## tetragonal SrZrO3 [I4/mcm]
MACE-MPA-0 (machine-learned potential) results
V/N: 14.4 Å^3/atom
expt.: SrZrO3 (Pnma): volume 13.79 Å³/atom (diffraction)

## monoclinic AlCo2CuO4 [C2/m, no. 12], -0.75% biaxial strain in the (001) plane
DFT (PBEsol) results
lattice constant a: 11.42 Å
unit-cell edge length b: 2.816 Å
lattice parameter c: 4.917 Å
density: 5.774 g/cc
mean nearest-neighbor separation: 1.866 Å
shortest center-to-vertex distance in the Al coordination polyhedron: 1.851 Å

## hexagonal C2WZr [P-6m2, no. 187]
DFT (PBEsol) results
V/N: 11.5 Å^3/atom

## ZnPtF6 [R-3], on the lattice of NiPtF6
DFT (PBE) results
C33: 87.30 GPa
C44: 39.94 GPa

## trigonal C4Si3Ti [P3m1, no. 156]
DFT (PBEsol) results
harmonic mean of the directional hole effective masses: 0.812 m_0

## trigonal HfN3TiV [P-3m1, no. 164], P-3m1 order with 0% unlike pairs
r2SCAN meta-GGA results
average DOS within approximately ±0.4 eV of the Fermi level: 0.522 states/eV per atom
relative energy vs. P3m1 ordering: 7.911 meV atom⁻¹

## orthorhombic BiO4V [Cmmm, no. 65]
SevenNet-l3i5 (machine-learned potential) results
min. optical phonon freq. at Γ (imag. as negative): 80.65 cm-1

## ZrTe2 [P-3m1], at 6 GPa
PBE+D3(BJ) results
V/N: 25.2 Å^3/atom

## Sr2ZrFeO6 [Fm-3m]
MACE-MPA-0 (machine-learned potential) results
V/N: 13.2 Å^3/atom

## full-Heusler Co2FeGe, at 5 GPa
DFT-LDA results
remark: doubtful
average DOS within approximately ±0.2 eV of the Fermi level: 0.968 states/eV per atom
spin polarisation near the Fermi level: -57.37 %

## trigonal As2K2S6Sn [P-3, no. 147]
DFT (PBEsol) results
lattice constant a: 6.661 Å
lattice parameter c: 7.217 Å
density: 3.228 g/cc
mean nearest-neighbor separation: 2.466 Å
shortest center-to-vertex distance in the S coordination polyhedron: 2.279 Å
maximum first-shell bond length around sulfur: 2.563 Å
expt.: a = 6.717, c = 7.204 Å (293 K, diffraction); As2K2S6Sn (phase not stated): density 3.18 g/cm³ (calculated from X-ray cell)

## tetragonal Al2Mo [I4_1/amd, no. 141], -1% biaxial strain in the (001) plane
PET-OMAD-S (machine-learned potential) results
total energy per atom referenced to zero strain: 1.911 meV atom⁻¹
average in-plane normal stress (+ tensile, − compressive): -2.080 GPa

## ZrTa3Si2 [Pmc21], +3% biaxial strain in the (001) plane, other dimensions held
DFT (PBE) results
mean nearest-neighbor separation: 2.675 Å
shortest center-to-vertex distance in the Zr coordination polyhedron: 2.775 Å
maximum first-shell bond length around zirconium: 3.487 Å

## orthorhombic Ag6SiZn [Pmm2, no. 25], +2.25% biaxial strain in the (001) plane
PET-OMat-S (machine-learned potential) results
V/N: 17.4 Å^3/atom

## tetragonal BrCs2F [P4/mmm, no. 123]
HSE06@PBE results
calculated minimum direct band gap: 5.540 eV

## monoclinic GeO8PbSi2 [Pm, no. 6]
PET-OMAD-S+D3(BJ) (machine-learned potential) results
min. optical phonon freq. at Γ (imag. as negative): 120.8 cm-1

## cubic AlN [Fm-3m, no. 225]
MACE-MPA-0 (machine-learned potential) results
remark: without LO-TO splitting
highest phonon wavenumber at q = 0 (without LO–TO splitting): 412 cm-1
expt.: AlN (F-43m): highest zone-centre phonon 646 cm⁻¹ (film, infrared spectroscopic ellipsometry)

## TaMo [Pm-3m], +3.6% shear strain between [001] and [110]
PET-OMat-S (machine-learned potential) results
min. optical phonon freq. at Γ (imag. as negative): 217.4 cm-1

## tetragonal AlCuMnZn [P4mm, no. 99]
DFT-LDA results
average DOS within approximately ±0.2 eV of the Fermi level: 0.449 states/eV per atom
mean magnitude of the group velocity on the Fermi surface: 4.349 10⁵ m/s
spin polarisation near the Fermi level: -23.68 %
maximum local spin moment: 2.327 μ_B

## OTl2, two-dimensional (2D) nanosheet, +3% biaxial strain in its plane
DFT (PBE) results
total energy per atom referenced to zero strain: 7.581 meV atom⁻¹
average in-plane stress (tensile positive): 1.010 N/m

## triclinic NbO5Ta [P1, no. 1], P1 order with 67% unlike pairs
DFT (PBE) results
remark: doubtful: the cells may differ in a second way, such as a distortion that only some of them made, so their differences needn't come from the stated change
relative energy vs. Pm ordering: -7.199 meV atom⁻¹

## monoclinic AlGaIn2O6 [Cm, no. 8], +1.5% biaxial strain in the (100) plane
DFT (PBEsol) results
lattice constant a: 11.94 Å
unit-cell edge length b: 3.216 Å
lattice parameter c: 6.067 Å
density: 6.077 g/cc
mean nearest-neighbor separation: 1.928 Å
shortest center-to-vertex distance in the Ga coordination polyhedron: 1.850 Å

## rhombohedral AlBiRh4Zr2 [R-3m, no. 166]
PET-OMAD-S (machine-learned potential) results
V/N: 16.7 Å^3/atom

## tetragonal MgPbTe4Zn2 [P-4m2, no. 115], on the lattice of MgCdZn2Te4
r2SCAN meta-GGA results
mean nearest-neighbor separation: 2.677 Å
average of the 4 shortest interatomic distances from the Pb site: 3.047 Å

## W3MoGe3Si5 [P4mm], +2.4% biaxial strain in the (001) plane
DFT (PBE) results
average DOS within approximately ±0.4 eV of the Fermi level: 0.156 states/eV per atom

## trigonal Cd6SSe4Te [P3m1, no. 156]
DFT (PBE) results
remark: doubtful: the gap is so narrow that the bands may be crossed or inverted
calculated minimum direct band gap: 0.023 eV

## rhombohedral PbSSeZn [R3m, no. 160]
r2SCAN meta-GGA results
remark: doubtful: it includes the strain energy of another functional's geometry
formation energy: -0.59 eV atom⁻¹

## orthorhombic MoNb3Ru4 [Pmmm, no. 47]
LAK results
average DOS within approximately ±0.2 eV of the Fermi level: 0.991 states/eV per atom

## hexagonal SZn
PET-OMat-S+D3(BJ) (machine-learned potential) results
V/N: 19.5 Å^3/atom
expt.: volume 19.81 Å³/atom (diffraction)

## hexagonal AgAsBa [P6_3/mmc, no. 194], +0.75% uniaxial strain along [0001]
TPSS results
total energy per atom referenced to zero strain: 0.226 meV atom⁻¹
uniaxial stress (tension positive): 0.396 GPa

## orthorhombic ClH2LiO [Cmcm, no. 63]
WC results
min. optical phonon freq. at Γ (imag. as negative): 87.36 cm-1

## BaZrS3 [P3m1]
optB88-vdW results
formation energy: -1.87 eV atom⁻¹